Calculated properties

formula	space group	system	theory	volume [Å³ per atom]	measured
cubic CsPbBr$_3$	Pm-3m, #221	[111] axis strained uniaxially by -1.6%	PBE+D3(BJ)	42	unstrained CsPbBr3 (Pm-3m): volume 40.45 Å³/atom (diffraction)